Computed values

* Sc3TiRu4 [Im-3m]: GGA-PBEsol E_f -0.54 eV atom⁻¹
* NaInSe2 [R-3m], biaxially strained by -3.6% in the (0001) plane, cell otherwise fixed: HSE06@PBE computed minimum vertical band gap 2.105 eV
* WSiAs [P4/nmm]: GGA-PBEsol computed energy band gap 0.00 eV
* zinc-blende CuCl [F-43m]: GGA-PBEsol unit-cell edge length a 5.296 Å, D_calc 4.427 g/cm³, average nearest-neighbor distance 2.293 Å, mean separation ⟨d⟩ between chlorine and its 4 closest neighbors 2.293 Å; vs expt.: a = 5.416 Å (nantokite), density = 4.136 g/cm³ (nantokite, synthetic)
* ordered Cd0.5Zn0.5S [P-4m2], at 1 GPa: Stillinger-Weber (force field) mean atomic volume 21.9 Å3/atom
* NbW2 [I4/mmm]: r²SCAN E_f -0.06 eV atom⁻¹
* BeWO4 [F-43m]: LDA mean atomic volume 19.3 Å3/atom
* RuSe2 [Pa-3]: PET-OMAD-S (machine-learned potential) polycrystalline P-wave velocity 5.787 km/s, aggregate shear-wave velocity V_S 3.482 km/s, Debye temperature from elastic wave velocities 443.9 K
* BaCu2S2 [I4/mmm], +3% biaxial strain in the (001) plane, other dimensions held: GGA-PBEsol average nearest-neighbor distance 2.573 Å, shortest center-to-vertex distance in the Ba coordination polyhedron 3.300 Å, d_max from Ba to its first coordination shell 3.300 Å
* wurtzite BP [P63mc]: GFN1-xTB (tight binding) mean atomic volume 12.0 Å3/atom; vs expt.: BP (F-43m): volume = 11.68 Å³/atom (diffraction)
* cubic InP [F-43m], at 2 GPa: PET-OMAD-S (machine-learned potential) polycrystalline shear modulus in the Voigt-Reuss-Hill approximation 31.05 GPa, E_Hill 81.85 GPa, elastic modulus C11 100.7 GPa, elastic modulus C12 62.14 GPa, elastic modulus C44 42.71 GPa, Poisson's ratio (Hill) 0.318; vs expt.: InP (F-43m) at ambient pressure: shear modulus = 33 GPa, Young's modulus = 86 GPa, C12 = 56.1 GPa (298 K), C44 = 45.5 GPa, Poisson's ratio = 0.36; InP (zinc blende, F-43m) at ambient pressure: C11 = 102.2 GPa (300 K)
* B1 NaCl: GW (G₀W₀@PBE) computed energy band gap 8.03 eV; vs expt.: band gap = 8.5 eV (NaCl structure, approximate value)